When Ti3Ir (space group Fm-3m) is calculated with MACE-MPA-0 (machine-learned potential), the polycrystalline P-wave velocity is 5.210 km s⁻¹, the S-wave velocity of the polycrystalline material is 2.229 km s⁻¹ and the θD from elastic constants is 301.1 K. In the lab, Ti3Ir (A15, Pm-3n) shows a Debye temperature of 238 K.

We ran PBEsol on ordered Cd0.2Zn0.8S0.8Te0.2 (space group R3m) (remark: without LO-TO splitting) and found that its top zone-centre optical mode is 333 1/cm.

When rock-salt NbC (space group Fm-3m) (+1.8% shear strain between [110] and [001]) is calculated with r2SCAN, the calculated band gap is 0.00 eV. Experimentally, unstrained NbC (Fm-3m) has a band gap of 0 eV (a metal, no gap).

When CaLa (space group P-6m2) is calculated with PBEsol, the N(E) within ~0.2 eV of EF is 1.525 states/eV per atom, the mean Fermi speed is 2.450 10⁵ m/s, the ħω_p (directional average) is 2.975 eV, the ωp (basal plane) is 2.666 eV, the free-carrier plasma energy in the c direction is 3.513 eV and the ρ0λ averaged over transport directions is 16.29 10⁻¹⁶ Ω m².

We ran SevenNet-l3i5 (machine-learned potential) on CaAl2Si2O8 (space group P-3) and found that its formation energy is -3.00 eV per atom. Measurements on CaAl2Si2O8 (hexagonal anorthite) find a formation enthalpy of -4202 kJ/mol (298 K).

We ran PBEsol on Ti2Au3 (space group C2/m) (remark: without LO-TO splitting) and found that its top zone-centre optical mode is 229 1/cm.

We ran HSE06 on NiGe2 (space group Fm-3m) (remark: doubtful) and found that its N(E) within ~0.4 eV of EF is 0.249 states/eV per atom.

We ran EAM (force field) on Ti3WPd2 (space group Cmmm) (at a pressure of 1.5 GPa) (remark: doubtful: it relaxed to a cell whose proportions differ from the given one's by over 8%) and found that its minimum optical phonon frequency ω_min at the Γ point (imaginary modes negative) is 38.62 1/cm.

When YAlO2S (space group P4mm) is calculated with rev-vdW-DF2, the volume is 14.6 Å³/atom.

We ran SevenNet-0 (machine-learned potential) on CrMo2Rh6Pt3 (space group C2/m) and found that its Hill shear modulus is 64.22 GPa, its aggregate Young's modulus Y (VRH) is 177.0 GPa, its highest zone-center phonon frequency of the computed cell is 195.1 1/cm, its polycrystalline Poisson's ratio ν (Hill average) is 0.378, its polycrystalline P-wave velocity is 4.897 km s⁻¹ and its S-wave velocity of the polycrystalline material is 2.167 km s⁻¹.

When ZnAlGaSe2STe (space group P1) is calculated with PET-MAD-S 1.6 (machine-learned potential), the incompressibility is 42 GPa.

We ran PET-MAD-S 1.6 (machine-learned potential) on Zr2Se (space group P63/mmc) (+1% biaxial strain parallel to (11-20)) and found that its volume is 22.3 Å³/atom. Experimentally, unstrained Zr2Se (Pnnm) has a volume of 19.91 Å³/atom (diffraction).

When Ni2AuSn2 (space group P3m1) (at 6 GPa) is calculated with MACE-MPA-0 (machine-learned potential), the volume is 16.6 Å³/atom.

We ran r2SCAN on rock-salt LaO (space group Fm-3m) (-1.5% biaxial strain in the (001) plane) and found that its ρλ figure of merit for basal-plane transport is 8.544 10⁻¹⁶ Ω m², its c-axis resistivity scaling figure of merit (ρ0λ) is 8.804 10⁻¹⁶ Ω m², its energy difference ΔE with respect to the unstrained lattice is 7.433 meV atom⁻¹ and its average in-plane stress (tensile positive) is -4.862 GPa.

We ran LDA on AuSbS2 (space group P-1) and found that its calculated band gap is 0.75 eV.

We ran HSE06 on KRhSe2 (space group P-3m1) (lattice parameters set to KRhS2 values) and found that its minimum optical phonon frequency ω_min at the Γ point (imaginary modes negative) is 132.7 1/cm.